monoclinic BaW$_{2}$O$_{7}$ (barium tungsten oxide) (P2$_{1}$/c, no. 14)
functional: DFT-r2SCAN
volume: 14.3 Å³ per atom

triclinic MnRhO$_{2}$(SeO$_{3}$) (P-1, no. 2)
functional: r2SCAN+U+rVV10
volume: 11.9 Å³ per atom

orthorhombic YInW$_{2}$N$_{6}$ (yttrium indium tungsten nitride) (Pbca, no. 61)
functional: DFT-r2SCAN
volume: 14.4 Å³ per atom

monoclinic Y$_{4}$SbO$_{4}$I (C2/m, no. 12)
functional: DFT-r2SCAN
volume: 19.5 Å³ per atom

Ag2GeS3 (Cmc21), no spin
functional: r2SCAN+rVV10
volume: 21.9 Å³ per atom
measured: Ag2GeS3 (Cmc21): volume = 22.06 Å³/atom (diffraction)

rhombohedral Si$_{2}$O$_{3}$F$_{2}$ (R-3m, no. 166)
functional: DFT-r2SCAN
volume: 13.5 Å³ per atom

YMnSi (P4/nmm)
functional: DFT-r2SCAN
volume: 19.3 Å³ per atom

orthorhombic Pt$_{2}$IrO$_{6}$ (platinum iridium oxide) (Pnnm, no. 58)
functional: DFT-r2SCAN
volume: 10.7 Å³ per atom

trigonal V$_{6}$Sn$_{2}$C (vanadium tin carbide) (P-3m1, no. 164)
functional: DFT-PBEsol
volume: 13.8 Å³ per atom

V2ZnSi3 (P-1)
functional: DFT-r2SCAN
volume: 12.9 Å³ per atom

cubic Nb$_{3}$V$_{2}$Ge (niobium vanadium germanide) (Fd-3m, no. 227)
functional: DFT-r2SCAN
volume: 16.1 Å³ per atom

tetragonal ZnSeI$_{4}$ (I-4, no. 82)
functional: DFT-r2SCAN
volume: 38.4 Å³ per atom